Experimentally, MnO (Fm-3m) has a volume of 10.97 Å³/atom (diffraction). Within r²SCAN, rock-salt MnO in Fm-3m (remark: not the ground state) is found to have an average volume per atom of 11.0 Å^3/atom.

Within r²SCAN, B82-AlZr2 in P6_3/mmc is found to have an average volume per atom of 20.6 Å^3/atom.

Within PET-OMAD-S (machine-learned potential), Ca3Ba3S5 in Cm ((1+1) SL) is found to have an average volume per atom of 28.9 Å^3/atom.

Experiment gives BiAgSr (P63/mmc) a volume of 29.10 Å³/atom (diffraction). Within GGA-PBEsol, BiAgSr in P6_3mc is found to have an average volume per atom of 28.2 Å^3/atom.

Within HSE06, SnZrO4 in P-4m2 ((1+1) SL) is found to have an average volume per atom of 11.4 Å^3/atom.

ordered Cr3Sn0.5Ge0.5 in P-3m1 ((2+2) SL) was studied in HSE06, where its average volume per atom equals 13.1 Å^3/atom.

MoWCo8Pt2 in Pmn21 (2 + 2 superlattice) was studied in PET-OMat-S (machine-learned potential), where its average volume per atom equals 12.1 Å^3/atom.

Within r²SCAN, RuWTa4 in P4/mmm is found to have an average volume per atom of 16.9 Å^3/atom.

ZrCuGeP in P4/nmm was studied in r²SCAN, where its average volume per atom equals 15.7 Å^3/atom.

Within HSE06, Sn2Mg2SbPAs2 in P1 ((2+2) SL) is found to have an average volume per atom of 28.4 Å^3/atom.

In the lab, Mo (Im-3m) shows a volume of 15.58 Å³/atom (diffraction). body-centered cubic Mo was studied in EAM (force field), where its average volume per atom equals 15.6 Å^3/atom.

In experiments on InBi (P4/nmm), the volume is 29.88 Å³/atom (diffraction). InBi in P4/nmm was studied in PET-OMAD-S (machine-learned potential), where its average volume per atom equals 29.0 Å^3/atom.

Sn2Co4MnTi in P4/mmm ((1+1) SL) was studied in r²SCAN, where its average volume per atom equals 13.6 Å^3/atom.

Within PET-OMat-S (machine-learned potential), SnFe4Mn2Si in P4/nmm ((2+2) SL) is found to have an average volume per atom of 12.1 Å^3/atom.

Within GGA-PBEsol, BaSrPb2Br2 in R3m (1 + 1 superlattice) is found to have an average volume per atom of 34.9 Å^3/atom.

In the lab, MnNi3 (Pm-3m) shows a volume of 11.60 Å³/atom (diffraction). Within PET-OMat-S (machine-learned potential), L12 MnNi3 in Pm-3m is found to have an average volume per atom of 11.2 Å^3/atom.

NbScN2 in R3m was studied in HSE06, where its average volume per atom equals 10.8 Å^3/atom.

Within SevenNet-0 (machine-learned potential), Cu2AgTa in I4/mmm is found to have an average volume per atom of 14.4 Å^3/atom.

Ti3Pb in Pm-3n was studied in GGA-PBEsol, where its average volume per atom equals 17.9 Å^3/atom.

Pd2YSiP in I4mm was studied in GGA-PBEsol, where its average volume per atom equals 16.3 Å^3/atom.

Cu2CrSbTe4 in R-3m (1 + 1 superlattice) was studied in r²SCAN, where its average volume per atom equals 31.1 Å^3/atom.

RuMoSi in P-6m2 was studied in GGA-PBEsol, where its average volume per atom equals 13.7 Å^3/atom.

UCaSi4 in I-4m2 ((1+1) SL) was studied in GGA-PBEsol, where its average volume per atom equals 18.3 Å^3/atom.

Within r²SCAN, ZrTiGe4 in Amm2 is found to have an average volume per atom of 17.2 Å^3/atom.

ordered GeAs0.5P0.5 in Aem2 ((4+4) SL) was studied in LDA, where its average volume per atom equals 18.8 Å^3/atom.

InCdZr6 in F4_132 ((2+2) SL) was studied in PET-OMAD-S (machine-learned potential), where its average volume per atom equals 21.5 Å^3/atom.

Al3CuRu2 in Cmmm was studied in GGA-PBEsol, where its average volume per atom equals 13.1 Å^3/atom.

Ga4P2AsSb in I-4 was studied in rSCAN, where its average volume per atom equals 23.0 Å^3/atom.

CsKBa2Sb2 in P-3m1 (1 + 1 superlattice) was studied in TPSS, where its average volume per atom equals 41.2 Å^3/atom.

Within PET-OMat-S (machine-learned potential), TiGeO4 in P2_1 ((4+4) SL) is found to have an average volume per atom of 18.9 Å^3/atom.

Nb4Ru2Co3Pt3 in R-3m (2 + 2 superlattice) was studied in PET-OMat-S (machine-learned potential), where its average volume per atom equals 15.1 Å^3/atom.

In the lab, RbCuC2 (P42/mmc) shows a volume of 25.13 Å³/atom (diffraction). Within r²SCAN, RbCuC2 in P42/mmc is found to have an average volume per atom of 25.0 Å^3/atom.